Measurements on FePSe3 (R3) at ambient pressure find a volume of 22.43 Å³/atom (diffraction). Within PBE+D3(BJ), FePSe3 [R-3, no. 148] (at a pressure of 1.5 GPa) (remark: doubtful) is found to have an average volume per atom of 17.9 Å³/atom.
Within GGA-PBEsol, an atomically thin sheet of HgCl2 (corrosive sublimate) is found to have an ionization potential (IP) of 7.62 eV.
Within rev-vdW-DF2, Fe2PBr [P3m1] (remark: not the ground state) is found to have a ρ of 4.921 g/cc, a mean nearest-neighbor separation of 2.290 angstrom, a cell parameter a of 3.555 angstrom, a cell length c of 6.862 angstrom and an average distance from the Fe site to the atoms in its nearest-neighbour shell of 2.218 angstrom.
ordered In0.6Ga0.4N [Cm, no. 8] was studied in GFN1-xTB (tight binding), where its average volume per atom equals 15.3 Å³/atom.
Experiment gives PdHf2 (I4/mmm) a = 3.251, c = 11.061 Å (C11b). Within GGA-PBEsol, PdHf2 [I4/mmm, no. 139] is found to have a cell parameter a of 3.255 angstrom, a cell length c of 10.60 angstrom, a ρ of 13.70 g/cc and a mean nearest-neighbor separation of 2.846 angstrom.
Within GGA-PBEsol, TiSnBa2O6 [P4/mmm, no. 123] (ε_biax = +1% in the (110) plane, all other strains zero) is found to have a theoretical direct band gap of 2.008 eV.
Within PET-MAD-S 1.6 (machine-learned potential), ordered Hg0.5Zn0.5Se [P3m1, no. 156] (P3m1 chemical order, 38% hetero-pairs) is found to have a shear modulus (VRH average) of 19.41 GPa, a VRH Young's modulus of 51.80 GPa, an elastic modulus C11 of 75.13 GPa, an elastic modulus C12 of 39.70 GPa, an elastic modulus C13 of 35.21 GPa and an elastic modulus C33 of 101.3 GPa.
ordered Ge1.5Si1.5N4 [Pm, no. 6] (-1.5% (100) biaxial strain) was studied in HSE06@PBE, where its theoretical E_gap equals 5.01 eV.